Calculated properties

According to GFN1-xTB (tight binding), zinc-blende AlAs (F-43m) (+1% uniaxial strain along [111]) has an energy difference ΔE with respect to the unstrained lattice of 0.631 meV/atom and a tension-positive uniaxial stress of 0.946 GPa.

According to PET-MAD-S 1.6 (machine-learned potential), w-BN (P = 9 GPa) has a volume per atom of 5.8 Å³ per atom. Experiment gives BN (F-43m) at ambient pressure a volume of 5.91 Å³/atom (diffraction).

At the PBEsol level, InAl2P2As (I-4m2) shows an elastic modulus C13 of 57.79 GPa, an elastic modulus C33 of 107.8 GPa, an elastic modulus C44 of 50.69 GPa, a ν_H of 0.280, an empirical Vickers hardness estimate of 5.858 GPa and a v_L (polycrystal) of 5.850 km/s.

At the PBEsol level, CaIn2 (P63/mmc) shows a ΔE_f of -0.51 eV/atom.

At the PBEsol level, BaAlSiH (P3m1) shows a G_H of 41.38 GPa, an E_Hill of 98.70 GPa, an elastic modulus C11 of 136.5 GPa, an elastic modulus C12 of 33.46 GPa, an elastic modulus C13 of 27.49 GPa and an elastic modulus C33 of 64.14 GPa.

At the LDA level, CaGaN (P4/nmm) (remark: doubtful: it includes the strain energy of another functional's geometry) shows a ΔE_f of -0.97 eV/atom.

According to PW91, YGaN2 (P-4m2) ((110) plane strained biaxially by -0.75%) has a volume per atom of 15.0 Å³ per atom.

According to SevenNet-l3i5 (machine-learned potential), MgZnSe2 (P3m1) (-1.5% biaxial strain in the (0001) plane) has an energy difference ΔE with respect to the unstrained lattice of 3.101 meV/atom and an average in-plane stress (tensile positive) of -1.319 GPa.

At the PET-OMAD-S (machine-learned potential) level, NiRuAl2 (Fm-3m) shows a volume per atom of 12.4 Å³ per atom.

According to LDA, Nb2HfCN2 (I4/mmm) has a volume per atom of 10.8 Å³ per atom.

According to HSE06@PBE, halite (NaCl) has a theoretical minimum direct energy gap of 6.461 eV. Experimentally, it has a band gap of 8.7 eV (single crystal, direct).

According to PBE, ScAlN2 (P-4m2) has a volume per atom of 12.6 Å³ per atom.